First-principles data

crystal & symmetry & case & functional & remark & magnetic moment per atom [μ_B/atom] & experimental value \\
\hline
CoAl & P$\bar{6}$m2, No. 187 & - & rSCAN & - & 0.5 & - \\
KCoFeF$_{6}$ & P321, No. 150 & - & r2SCAN & - & 0.2 & - \\
MnFeIrNi$_{5}$ & Pmm2, No. 25 & - & PBEsol & - & 1.1 & - \\
V$_{2}$InSe$_{2}$O$_{10}$ & P1, No. 1 & - & r2SCAN & - & 0.2 & - \\
V$_{3}$Mn$_{3}$Sn$_{2}$ & Pm, No. 6 & - & revPBE & doubtful & 0.6 & - \\
FeCoNi & Imm2, No. 44 & +3% strain applied along the [010] axis & PBE & - & 1.6 & unstrained Fe0.3333Co0.3333Ni0.3333 (alloy, Fm-3m): saturation moment per atom = 1.7 μB (5 K, SQUID magnetometry) \\
MnFeBi & P-62m & - & SCAN & - & 2.2 & - \\
MnFePtNi & Pmmm & +2% biaxial strain in the (100) plane, other dimensions held & PBEsol & not the ground state & 1.5 & - \\